First-principles data

Crystal  Symmetry  experimental value  Method  Remark  ω_max(Γ) [cm⁻¹]
perovskite KMgF3  Pm-3m  highest zone-centre phonon = 456.7 cm⁻¹ (single crystal, infrared reflectivity at room temperature)  rVV10  without LO-TO splitting  467
Ta4AlC3  P63/mmc  highest zone-centre phonon = 685 cm⁻¹ (α, highest Raman-active mode, E1g, Raman spectroscopy)  PBEsol, harmonic, on the crystal relaxed again in that  without LO-TO splitting  692